We ran r²SCAN on ZnAg$_2$GeTe$_4$ (space group I$\bar{4}$) and found that its lattice thermal conductivity along the a axis at 300 K from the Boltzmann transport equation with r2SCAN is 1.38 W/m-K, its phonon thermal conductivity along b at 300 K from r²SCAN Boltzmann transport calculations is 1.38 W/m-K, its lattice contribution to the c-axis thermal conductivity at 300 K from Boltzmann transport theory at the r2SCAN level is 1.41 W/m-K, its r2SCAN BTE mean free path Λ$_{50}$ at 50% thermal conductivity accumulation at 300 K is 63.1 nm, its isotropic average of the lattice thermal conductivity tensor at 300 K without isotopic disorder (phonon Boltzmann equation, r2SCAN meta-GGA) is 1.40 W/m-K and its relative weight of four-phonon processes in the scattering of heat-conducting phonons at 300 K (r2SCAN Boltzmann transport) is 24.3 %. We ran r²SCAN+rVV10 on Sn$_2$ZnMgSb$_4$ (space group I$\bar{4}$) and found that its lattice thermal conductivity along the a axis at 300 K from the Boltzmann transport equation with r2SCAN is 8.20 W/m-K, its phonon thermal conductivity along b at 300 K from r²SCAN Boltzmann transport calculations is 8.20 W/m-K, its lattice contribution to the c-axis thermal conductivity at 300 K from Boltzmann transport theory at the r2SCAN level is 7.99 W/m-K, its r2SCAN BTE mean free path Λ$_{50}$ at 50% thermal conductivity accumulation at 300 K is 226.7 nm, its isotropic average of the lattice thermal conductivity tensor at 300 K without isotopic disorder (phonon Boltzmann equation, r2SCAN meta-GGA) is 8.27 W/m-K and its relative weight of four-phonon processes in the scattering of heat-conducting phonons at 300 K (r2SCAN Boltzmann transport) is 19.1 %. When InGaAl2O6 (space group C2/c) is calculated with r²SCAN, the lattice thermal conductivity along the a axis at 300 K from the Boltzmann transport equation with r2SCAN is 5.84 W/m-K, the phonon thermal conductivity along b at 300 K from r²SCAN Boltzmann transport calculations is 5.38 W/m-K, the lattice contribution to the c-axis thermal conductivity at 300 K from Boltzmann transport theory at the r2SCAN level is 7.46 W/m-K, the r2SCAN BTE mean free path Λ$_{50}$ at 50% thermal conductivity accumulation at 300 K is 49.1 nm, the isotropic average of the lattice thermal conductivity tensor at 300 K without isotopic disorder (phonon Boltzmann equation, r2SCAN meta-GGA) is 6.31 W/m-K and the relative weight of four-phonon processes in the scattering of heat-conducting phonons at 300 K (r2SCAN Boltzmann transport) is 5.6 %. Experiment gives CdS (P63mc) a thermal conductivity of 14 W/(m K) (greenockite, in the basal plane) and a thermal conductivity of 16 W/(m K) (greenockite, along c). We ran r²SCAN on wurtzite CdS (space group P6$_3$mc) and found that its lattice thermal conductivity along the a axis at 300 K from the Boltzmann transport equation with r2SCAN is 12.73 W/m-K, its phonon thermal conductivity along b at 300 K from r²SCAN Boltzmann transport calculations is 12.73 W/m-K, its lattice contribution to the c-axis thermal conductivity at 300 K from Boltzmann transport theory at the r2SCAN level is 14.08 W/m-K, its r2SCAN BTE mean free path Λ$_{50}$ at 50% thermal conductivity accumulation at 300 K is 129.5 nm, its isotropic average of the lattice thermal conductivity tensor at 300 K without isotopic disorder (phonon Boltzmann equation, r2SCAN meta-GGA) is 13.75 W/m-K and its relative weight of four-phonon processes in the scattering of heat-conducting phonons at 300 K (r2SCAN Boltzmann transport) is 34.3 %. In the lab, CdTe (F-43m) shows a thermal conductivity of 7.5 W/(m K) (300 K) and a thermal conductivity of 6 W/(m K) (298 K, approximate value). We ran r²SCAN+rVV10 on sphalerite-type CdTe and found that its lattice thermal conductivity along the a axis at 300 K from the Boltzmann transport equation with r2SCAN is 5.52 W/m-K, its phonon thermal conductivity along b at 300 K from r²SCAN Boltzmann transport calculations is 5.52 W/m-K, its lattice contribution to the c-axis thermal conductivity at 300 K from Boltzmann transport theory at the r2SCAN level is 5.52 W/m-K, its r2SCAN BTE mean free path Λ$_{50}$ at 50% thermal conductivity accumulation at 300 K is 159.0 nm, its isotropic average of the lattice thermal conductivity tensor at 300 K without isotopic disorder (phonon Boltzmann equation, r2SCAN meta-GGA) is 5.66 W/m-K and its relative weight of four-phonon processes in the scattering of heat-conducting phonons at 300 K (r2SCAN Boltzmann transport) is 36.0 %. When Mg$_4$Se$_3$S (space group R3m) is calculated with r²SCAN+rVV10, the lattice thermal conductivity along the a axis at 300 K from the Boltzmann transport equation with r2SCAN is 18.15 W/m-K, the phonon thermal conductivity along b at 300 K from r²SCAN Boltzmann transport calculations is 18.15 W/m-K, the lattice contribution to the c-axis thermal conductivity at 300 K from Boltzmann transport theory at the r2SCAN level is 12.17 W/m-K, the r2SCAN BTE mean free path Λ$_{50}$ at 50% thermal conductivity accumulation at 300 K is 72.2 nm, the isotropic average of the lattice thermal conductivity tensor at 300 K without isotopic disorder (phonon Boltzmann equation, r2SCAN meta-GGA) is 17.27 W/m-K and the relative weight of four-phonon processes in the scattering of heat-conducting phonons at 300 K (r2SCAN Boltzmann transport) is 14.3 %. We ran r²SCAN+rVV10 on AlHg$_2$AgTe$_4$ (space group I$\bar{4}$2m) and found that its lattice thermal conductivity along the a axis at 300 K from the Boltzmann transport equation with r2SCAN is 0.59 W/m-K, its phonon thermal conductivity along b at 300 K from r²SCAN Boltzmann transport calculations is 0.59 W/m-K, its lattice contribution to the c-axis thermal conductivity at 300 K from Boltzmann transport theory at the r2SCAN level is 0.44 W/m-K, its r2SCAN BTE mean free path Λ$_{50}$ at 50% thermal conductivity accumulation at 300 K is 14.2 nm, its isotropic average of the lattice thermal conductivity tensor at 300 K without isotopic disorder (phonon Boltzmann equation, r2SCAN meta-GGA) is 0.54 W/m-K and its relative weight of four-phonon processes in the scattering of heat-conducting phonons at 300 K (r2SCAN Boltzmann transport) is 41.0 %. When NbTaLi$_2$O$_6$ (space group R3) is calculated with r²SCAN, the lattice thermal conductivity along the a axis at 300 K from the Boltzmann transport equation with r2SCAN is 4.42 W/m-K, the phonon thermal conductivity along b at 300 K from r²SCAN Boltzmann transport calculations is 4.42 W/m-K, the lattice contribution to the c-axis thermal conductivity at 300 K from Boltzmann transport theory at the r2SCAN level is 5.87 W/m-K, the r2SCAN BTE mean free path Λ$_{50}$ at 50% thermal conductivity accumulation at 300 K is 20.5 nm, the isotropic average of the lattice thermal conductivity tensor at 300 K without isotopic disorder (phonon Boltzmann equation, r2SCAN meta-GGA) is 4.92 W/m-K and the relative weight of four-phonon processes in the scattering of heat-conducting phonons at 300 K (r2SCAN Boltzmann transport) is 6.6 %. When CrMg$_3$N$_4$ (space group Pmn2$_1$) is calculated with r²SCAN, the lattice thermal conductivity along the a axis at 300 K from the Boltzmann transport equation with r2SCAN is 29.45 W/m-K, the phonon thermal conductivity along b at 300 K from r²SCAN Boltzmann transport calculations is 23.26 W/m-K, the lattice contribution to the c-axis thermal conductivity at 300 K from Boltzmann transport theory at the r2SCAN level is 29.16 W/m-K, the r2SCAN BTE mean free path Λ$_{50}$ at 50% thermal conductivity accumulation at 300 K is 98.1 nm, the isotropic average of the lattice thermal conductivity tensor at 300 K without isotopic disorder (phonon Boltzmann equation, r2SCAN meta-GGA) is 28.09 W/m-K and the relative weight of four-phonon processes in the scattering of heat-conducting phonons at 300 K (r2SCAN Boltzmann transport) is 2.8 %. We ran r²SCAN on CsInO2 (space group P63/mmc) and found that its lattice thermal conductivity along the a axis at 300 K from the Boltzmann transport equation with r2SCAN is 7.27 W/m-K, its phonon thermal conductivity along b at 300 K from r²SCAN Boltzmann transport calculations is 7.27 W/m-K, its lattice contribution to the c-axis thermal conductivity at 300 K from Boltzmann transport theory at the r2SCAN level is 5.10 W/m-K, its r2SCAN BTE mean free path Λ$_{50}$ at 50% thermal conductivity accumulation at 300 K is 20.9 nm, its isotropic average of the lattice thermal conductivity tensor at 300 K without isotopic disorder (phonon Boltzmann equation, r2SCAN meta-GGA) is 6.56 W/m-K and its relative weight of four-phonon processes in the scattering of heat-conducting phonons at 300 K (r2SCAN Boltzmann transport) is 8.0 %. We ran r²SCAN on InY$_3$S$_6$ (space group Cmc2$_1$) and found that its lattice thermal conductivity along the a axis at 300 K from the Boltzmann transport equation with r2SCAN is 2.98 W/m-K, its phonon thermal conductivity along b at 300 K from r²SCAN Boltzmann transport calculations is 2.21 W/m-K, its lattice contribution to the c-axis thermal conductivity at 300 K from Boltzmann transport theory at the r2SCAN level is 3.37 W/m-K, its r2SCAN BTE mean free path Λ$_{50}$ at 50% thermal conductivity accumulation at 300 K is 52.8 nm, its isotropic average of the lattice thermal conductivity tensor at 300 K without isotopic disorder (phonon Boltzmann equation, r2SCAN meta-GGA) is 2.86 W/m-K and its relative weight of four-phonon processes in the scattering of heat-conducting phonons at 300 K (r2SCAN Boltzmann transport) is 5.3 %. In the lab, GaN (P63mc) shows a thermal conductivity of 2 W/(cm K) (single crystal, 1e+18 carriers per cm³, in the basal plane, 298 K, n-type, laser flash) and a thermal conductivity of 200 W/(m K) (along c). When wurtzite GaN is calculated with r²SCAN, the lattice thermal conductivity along the a axis at 300 K from the Boltzmann transport equation with r2SCAN is 229.66 W/m-K, the phonon thermal conductivity along b at 300 K from r²SCAN Boltzmann transport calculations is 229.66 W/m-K, the lattice contribution to the c-axis thermal conductivity at 300 K from Boltzmann transport theory at the r2SCAN level is 231.60 W/m-K, the r2SCAN BTE mean free path Λ$_{50}$ at 50% thermal conductivity accumulation at 300 K is 356.8 nm, the isotropic average of the lattice thermal conductivity tensor at 300 K without isotopic disorder (phonon Boltzmann equation, r2SCAN meta-GGA) is 314.85 W/m-K and the relative weight of four-phonon processes in the scattering of heat-conducting phonons at 300 K (r2SCAN Boltzmann transport) is 5.7 %.